DFT results

GGA-PBE gives LaIrNiAs2 (P3221) an enthalpy of formation of -0.74 eV per atom.

r²SCAN gives bixbyite Y2O3 a mean atomic volume of 14.9 Å^3/atom. Experiment gives it a volume of 14.91 Å³/atom (diffraction).

SCAN predicts that Pt2Mo-type VNi2 (uniaxial [100] strain of +2%) has a density of electronic states g(E) within roughly 0.2 eV on either side of the Fermi level of 0.844 states/eV per atom and a mean magnitude of the group velocity on the Fermi surface of 3.385 10⁵ m/s.

PBE+D3(BJ) predicts that In4Al2N5P (P3m1, no. 156) (in the unit cell of Ga4Al2N5P) has a theoretical band gap Eg of 0.00 eV.

GGA-PBEsol gives Ta2CN (P4/mmm, no. 123) a min. optical phonon freq. at Γ (imag. as negative) of 114.0 cm-1.

r²SCAN predicts that ZrWSb2O2 (Cm, no. 8) (remark: doubtful: it includes the strain energy of another functional's geometry) has an enthalpy of formation of -1.09 eV per atom.

GGA-PBE gives ordered Mg0.5Zn0.5O (P3m1, no. 156) a theoretical band gap Eg of 1.79 eV. Experimentally, Mg0.5Zn0.5O (alloy) has a band gap of 4.5 eV (film, metastable solid solution).

PET-OMat-S (machine-learned potential) predicts that InCrO3 (R3c) has an incompressibility of 168 GPa.

GLLB-SC gives TiGeSi2N4O2 (P1, no. 1) a mh* (harmonic average over directions) of 3.421 m_e.

GGA-PBE gives Cr11Mn4Ge5 (R-3m) a unit-cell edge length a of 4.131 Å and a unit-cell parameter c of 50.65 Å.

CHGNet 0.3.0 (machine-learned potential) gives Ca2InVO6 (P21/c) a min. optical phonon freq. at Γ (imag. as negative) of -416.5 cm-1.

vdW-DF2 gives LiAgGa2 (Fm-3m, no. 225) (in the unit cell of LiPdGa2) a min. optical phonon freq. at Γ (imag. as negative) of 124.6 cm-1.

r²SCAN predicts that Ti3ReTe8 (P-6m2, no. 187) (under 0.5 GPa) has a theoretical band gap Eg of 0.00 eV.

GGA-PBEsol predicts that Re2WMoO12 (P4mm) has a mean atomic volume of 13.5 Å^3/atom.

GGA-PBEsol predicts that L12 LaPb3 (remark: doubtful) has a density of electronic states g(E) within roughly 0.2 eV on either side of the Fermi level of 0.645 states/eV per atom and a mean magnitude of the group velocity on the Fermi surface of 5.145 10⁵ m/s.

GGA-PBE gives Ti2Sn3O10 (Cmmm, no. 65) a largest Sn–ligand distance in the first coordination shell of 2.118 Å.

GGA-PBE gives Fe4Co3 (R-3m, no. 166) a unit-cell edge length a of 2.535 Å, a unit-cell parameter c of 43.39 Å, a density of 8.258 g/cm3, a mean nearest-neighbour distance of 2.502 Å, a distance from cobalt to the closest atom in its first coordination shell of 2.465 Å and a largest Co–ligand distance in the first coordination shell of 2.542 Å.

PBE+D3(BJ) gives ordered MoS1.5Se0.5 (Pmm2, no. 25) (under biaxial strain of +3.6% in the (010) plane) an E(ε) − E(0) of 34.88 meV atom⁻¹ and an average in-plane normal stress (+ tensile, − compressive) of 8.383 GPa.

PBE0@PBE gives cubic SnHfO3 a theoretical smallest direct gap of 3.394 eV.

PET-OMat-S (machine-learned potential) gives MnFePd2 (Pmmm, no. 47) an enthalpy of formation of -0.08 eV per atom.

GGA-PBEsol gives YNbO4 (P2/c, no. 13) (input structure: Pc, No. 7) a relative energy vs. the P2/c polymorph of 0.00 meV atom⁻¹.

GGA-PBE predicts that Al2PSb (P-4m2) (+2.4% uniaxial strain along [100], other dimensions held) (remark: without LO-TO splitting) has a top zone-centre optical mode of 366 cm-1.

PET-MAD-S 1.6 (machine-learned potential) gives Ru3Cu2NiAl6 (Cmmm, no. 65) (uniaxial [010] strain of -2.4%) a mean atomic volume of 12.7 Å^3/atom.

GGA-PBEsol gives zinc-blende ScN a mean atomic volume of 14.2 Å^3/atom. Experiment gives ScN (Fm-3m) a volume of 10.94 Å³/atom (diffraction).

GGA-PBE predicts that Zn2PbSn (Pm, no. 6) (under biaxial strain of +2% in the (001) plane) has a theoretical band gap Eg of 0.00 eV.

r²SCAN predicts that In6AlAs7 (Cm, no. 8) (uniaxial [100] strain of +0.8%) has a unit-cell edge length a of 18.77 Å, a b lattice parameter of 4.263 Å, a unit-cell parameter c of 10.46 Å, a density of 5.319 g/cm3, a mean nearest-neighbour distance of 2.592 Å and a distance from indium to the closest atom in its first coordination shell of 2.631 Å.

GGA-PBE gives zinc-blende ZnS (F-43m) (+2.4% biaxial strain in the (001) plane) a min. optical phonon freq. at Γ (imag. as negative) of 248.5 cm-1, an average high-frequency dielectric constant of 5.962 and a long-wavelength refractive index n∞ averaged over polarisation directions of 2.442. Measurements on unstrained ZnS (cubic, F-43m) find a refractive index of 2.4 (at 632 nm, 298 K). Measurements on unstrained ZnS (zincblende, F-43m) find an electronic permittivity of 5.07.

PET-OMat-S (machine-learned potential) predicts that Cu2CdTiTe4 (I-42m, no. 121) has a C44 of 14.83 GPa, a νH of 0.381, a polycrystalline longitudinal elastic wave velocity vl of 3.362 km/s, a S-wave velocity of the polycrystalline material of 1.472 km/s and a θD from elastic constants of 160.1 K.

GGA-PBEsol gives Hg2SeTe (P-4m2) (on the lattice of Cd2SeTe) (remark: doubtful) a G_VRH of 11.64 GPa, a Young's modulus (Voigt–Reuss–Hill average) of 32.45 GPa, a C11 of 72.69 GPa, a C12 of 35.44 GPa, a C13 of 45.88 GPa and a C33 of 60.10 GPa.

r²SCAN gives Zr2Fe3Ge (P6_3/mmc, no. 194) (ferromagnetic (0001) planes stacked antiferromagnetically) (remark: doubtful: it includes the strain energy of another functional's geometry) a total energy with respect to the ferromagnetically initialised solution of 14.53 meV per Fe atom.

revPBE gives NiCuAl2 (P4/mmm) (+3% uniaxial strain along [001]) a density of electronic states g(E) within roughly 0.2 eV on either side of the Fermi level of 0.239 states/eV per atom, a mean magnitude of the group velocity on the Fermi surface of 9.002 10⁵ m/s and an applied uniaxial stress (σ > 0 for tension) of 1.879 GPa.

PW91 predicts that Tl2TeCl6 (Fm-3m, no. 225) (under biaxial strain of +0.75% in the (001) plane) has a theoretical band gap Eg of 2.13 eV.